Computed values

TlPbI3 in Cmcm by B3LYP => calculated E_g^dir 3.35 eV; vs experimental value: band gap 2.3 eV
marcasite-type RuP2 in Pnnm, on the r2SCAN structure by an optimally tuned hybrid with spin-orbit coupling => calculated E_g^dir 1.34 eV
rock salt VO in Fm3̄m, on the r2SCAN+U structure by r2SCANh => calculated E_g^dir 3.29 eV
cubic KTaO₃ by DFT-r2SCAN => calculated E_g^dir 3.27 eV; vs experimental value: smallest direct gap 4.15 eV (295 K, spectroscopic ellipsometry)
inverse spinel CoFe₂O₄ in Imma by B3LYP => calculated E_g^dir 2.20 eV
orthorhombic Cs₂ZnSn₃Se₈ in P2₁2₁2₁ by revPBE+D3 => calculated E_g^dir 1.08 eV; vs experimental value: band gap 2.12 eV (orthorhombic)
K2Ca(CO3)2 in R-3m by DFT-HSE06 => calculated E_g^dir 6.17 eV
cubic BaZrO3 in Pm-3m, on the r2SCAN structure by B3LYP => calculated E_g^dir 5.34 eV; vs experimental value: smallest direct gap 4.86 eV (cubic perovskite, UV-visible transmittance)